First-principles data

Sn3Sb2Se6 (space group P-31m); PBEsol; elastic stiffness constant C33: 87.03 GPa; elastic stiffness constant C44: 27.65 GPa; ν_H: 0.309; longitudinal sound velocity v_l (polycrystalline): 3.395 km/s; shear sound speed (polycrystalline): 1.783 km/s; Debye characteristic temperature from elastic data: 195.7 K
Sc2AsSe (space group P63/mmc); PBEsol; elastic stiffness constant C33: 165.9 GPa; elastic stiffness constant C44: 77.67 GPa; ν_H: 0.232
In4SbSe3 (space group I4/mmm, tetragonal); PBEsol; elastic stiffness constant C33: 126.0 GPa; elastic stiffness constant C44: 19.02 GPa; ν_H: 0.307; longitudinal sound velocity v_l (polycrystalline): 3.740 km/s; shear sound speed (polycrystalline): 1.975 km/s; Debye characteristic temperature from elastic data: 224.4 K
Ti2Mo2Rh (space group I4/mmm, tetragonal); PBEsol; elastic stiffness constant C33: 373.1 GPa; elastic stiffness constant C44: 90.37 GPa; ν_H: 0.303; longitudinal sound velocity v_l (polycrystalline): 6.353 km/s; shear sound speed (polycrystalline): 3.374 km/s; Debye characteristic temperature from elastic data: 455.7 K
BaRuP (space group P4/nmm, tetragonal); PBEsol; elastic stiffness constant C33: 32.23 GPa; elastic stiffness constant C44: 5.19 GPa; ν_H: 0.256
Ba2AgAuAs2 (space group P-6m2, hexagonal); PBEsol; elastic stiffness constant C33: 71.99 GPa; elastic stiffness constant C44: 29.58 GPa; ν_H: 0.251; longitudinal sound velocity v_l (polycrystalline): 3.651 km/s; shear sound speed (polycrystalline): 2.106 km/s; Debye characteristic temperature from elastic data: 233.2 K
VNi3 (space group P63/mmc); HSEsol; elastic stiffness constant C33: 450.6 GPa; elastic stiffness constant C44: 78.29 GPa; ν_H: 0.311; longitudinal sound velocity v_l (polycrystalline): 6.749 km/s; shear sound speed (polycrystalline): 3.534 km/s; Debye characteristic temperature from elastic data: 537.8 K
BaZrPd2Sb2 (space group P-3m1, trigonal); PBEsol; elastic stiffness constant C33: 85.69 GPa; elastic stiffness constant C44: 29.60 GPa; ν_H: 0.347; longitudinal sound velocity v_l (polycrystalline): 3.718 km/s; shear sound speed (polycrystalline): 1.798 km/s; Debye characteristic temperature from elastic data: 208.5 K
SnSi7Ge8 (space group P3m1, trigonal); GFN1-xTB (tight binding); elastic stiffness constant C33: 147.0 GPa; elastic stiffness constant C44: 27.41 GPa; ν_H: 0.297; Vickers hardness H_V from an empirical formula: 5.317 GPa
Ta3VW4 (space group P4/mmm, tetragonal); PBEsol; elastic stiffness constant C33: 395.5 GPa; elastic stiffness constant C44: 62.85 GPa; ν_H: 0.369; longitudinal sound velocity v_l (polycrystalline): 4.579 km/s; shear sound speed (polycrystalline): 2.086 km/s; Debye characteristic temperature from elastic data: 278.0 K
Ir5Rh3 (space group P4/mmm, tetragonal); PBEsol; elastic stiffness constant C33: 570.4 GPa; elastic stiffness constant C44: 251.0 GPa; ν_H: 0.247
Au2Ag2SnBi (space group I4mm, tetragonal); PBEsol; elastic stiffness constant C33: 128.4 GPa; elastic stiffness constant C44: 29.99 GPa; ν_H: 0.377; longitudinal sound velocity v_l (polycrystalline): 3.258 km/s; shear sound speed (polycrystalline): 1.446 km/s; Debye characteristic temperature from elastic data: 177.1 K
TaCo4Al5 (space group P4/mmm); PBEsol; elastic stiffness constant C33: 269.4 GPa; elastic stiffness constant C44: 145.9 GPa; ν_H: 0.246; longitudinal sound velocity v_l (polycrystalline): 6.712 km/s; shear sound speed (polycrystalline): 3.896 km/s; Debye characteristic temperature from elastic data: 558.4 K
SnGe14Si (space group P3m1, trigonal); PBEsol; elastic stiffness constant C33: 141.2 GPa; elastic stiffness constant C44: 37.47 GPa; ν_H: 0.231; Vickers hardness H_V from an empirical formula: 6.446 GPa
YScZnIn (space group P42/mmc); HSE06; elastic stiffness constant C33: 85.65 GPa; elastic stiffness constant C44: 64.03 GPa; ν_H: 0.267; longitudinal sound velocity v_l (polycrystalline): 4.533 km/s; shear sound speed (polycrystalline): 2.557 km/s; Debye characteristic temperature from elastic data: 298.4 K
Hf2N (space group P-3m1, trigonal); r2SCAN; elastic stiffness constant C33: 374.3 GPa; elastic stiffness constant C44: 88.61 GPa; ν_H: 0.253; longitudinal sound velocity v_l (polycrystalline): 5.064 km/s; shear sound speed (polycrystalline): 2.913 km/s; Debye characteristic temperature from elastic data: 386.3 K
Zr4Ru (space group I4/m, tetragonal); PBEsol; elastic stiffness constant C33: 211.0 GPa; elastic stiffness constant C44: 49.17 GPa; ν_H: 0.320; longitudinal sound velocity v_l (polycrystalline): 4.877 km/s; shear sound speed (polycrystalline): 2.507 km/s; Debye characteristic temperature from elastic data: 308.3 K
Y3PtPd2Sn3 (space group P-62m, hexagonal); PBEsol; elastic stiffness constant C33: 142.8 GPa; elastic stiffness constant C44: 63.74 GPa; ν_H: 0.297; longitudinal sound velocity v_l (polycrystalline): 4.479 km/s; shear sound speed (polycrystalline): 2.405 km/s; Debye characteristic temperature from elastic data: 289.2 K
BaAg2Ga3 (space group P6/mmm, hexagonal); HSE06; elastic stiffness constant C33: 117.8 GPa; elastic stiffness constant C44: 36.29 GPa; ν_H: 0.268; longitudinal sound velocity v_l (polycrystalline): 3.705 km/s; shear sound speed (polycrystalline): 2.087 km/s; Debye characteristic temperature from elastic data: 247.3 K
Y2SiS (space group I4_1/amd, tetragonal); PBEsol; elastic stiffness constant C33: 201.4 GPa; elastic stiffness constant C44: 33.77 GPa; ν_H: 0.238
PdNiSn4 (space group P4/mmm); PBEsol; elastic stiffness constant C33: 130.8 GPa; elastic stiffness constant C44: 23.19 GPa; ν_H: 0.374; longitudinal sound velocity v_l (polycrystalline): 3.896 km/s; shear sound speed (polycrystalline): 1.748 km/s; Debye characteristic temperature from elastic data: 212.5 K
La5AgPb3 (space group P6_3/mcm, hexagonal); PBEsol; elastic stiffness constant C33: 62.83 GPa; elastic stiffness constant C44: 22.28 GPa; ν_H: 0.301; longitudinal sound velocity v_l (polycrystalline): 3.106 km/s; shear sound speed (polycrystalline): 1.656 km/s; Debye characteristic temperature from elastic data: 175.3 K; vs expt.: Debye temperature 142 K (from the low-temperature heat capacity, on a single crystal)
Cs2PtHgBr6 (space group I4/mmm, tetragonal); PBEsol; elastic stiffness constant C33: 46.33 GPa; elastic stiffness constant C44: 4.23 GPa; ν_H: 0.303; longitudinal sound velocity v_l (polycrystalline): 2.187 km/s; shear sound speed (polycrystalline): 1.162 km/s; Debye characteristic temperature from elastic data: 120.2 K
Zr2WGe2 (space group P4/mbm, tetragonal); PBEsol; elastic stiffness constant C33: 253.2 GPa; elastic stiffness constant C44: 129.9 GPa; ν_H: 0.253; longitudinal sound velocity v_l (polycrystalline): 5.638 km/s; shear sound speed (polycrystalline): 3.244 km/s; Debye characteristic temperature from elastic data: 414.1 K
CaRh2GaSi (space group P4/nmm, tetragonal); PBEsol; elastic stiffness constant C33: 189.9 GPa; elastic stiffness constant C44: 45.51 GPa; ν_H: 0.342; longitudinal sound velocity v_l (polycrystalline): 5.416 km/s; shear sound speed (polycrystalline): 2.652 km/s; Debye characteristic temperature from elastic data: 345.9 K
NbW2Mo4 (space group I4mm, tetragonal); PBEsol; elastic stiffness constant C33: 484.9 GPa; elastic stiffness constant C44: 109.5 GPa; ν_H: 0.301; longitudinal sound velocity v_l (polycrystalline): 5.918 km/s; shear sound speed (polycrystalline): 3.156 km/s; Debye characteristic temperature from elastic data: 419.1 K
Au3Bi5Sb (space group P31m); PBEsol; elastic stiffness constant C33: 83.85 GPa; elastic stiffness constant C44: 19.56 GPa; ν_H: 0.407; longitudinal sound velocity v_l (polycrystalline): 2.522 km/s; shear sound speed (polycrystalline): 0.997 km/s; Debye characteristic temperature from elastic data: 113.5 K
RbSrCl2Br (space group P4/mbm, tetragonal); PBEsol; elastic stiffness constant C33: 55.95 GPa; elastic stiffness constant C44: 7.07 GPa; ν_H: 0.305; longitudinal sound velocity v_l (polycrystalline): 3.277 km/s; shear sound speed (polycrystalline): 1.736 km/s; Debye characteristic temperature from elastic data: 177.6 K
Ti2Mn3Si (space group P6_3/mmc, hexagonal); r2SCAN; elastic stiffness constant C33: 390.5 GPa; elastic stiffness constant C44: 97.74 GPa; ν_H: 0.287; longitudinal sound velocity v_l (polycrystalline): 7.666 km/s; shear sound speed (polycrystalline): 4.190 km/s; Debye characteristic temperature from elastic data: 598.7 K
Nb5Te4 (space group I4/m); r2SCAN; elastic stiffness constant C33: 104.4 GPa; elastic stiffness constant C44: 61.93 GPa; ν_H: 0.285; longitudinal sound velocity v_l (polycrystalline): 4.195 km/s; shear sound speed (polycrystalline): 2.301 km/s; Debye characteristic temperature from elastic data: 271.7 K
Y8Ti (space group I4/mmm, tetragonal); PBEsol; elastic stiffness constant C33: 62.52 GPa; elastic stiffness constant C44: 35.45 GPa; ν_H: 0.270; longitudinal sound velocity v_l (polycrystalline): 4.002 km/s; shear sound speed (polycrystalline): 2.246 km/s; Debye characteristic temperature from elastic data: 242.5 K
SrMgZnGa2 (space group I-4m2, tetragonal); PBEsol; elastic stiffness constant C33: 89.45 GPa; elastic stiffness constant C44: 38.82 GPa; ν_H: 0.227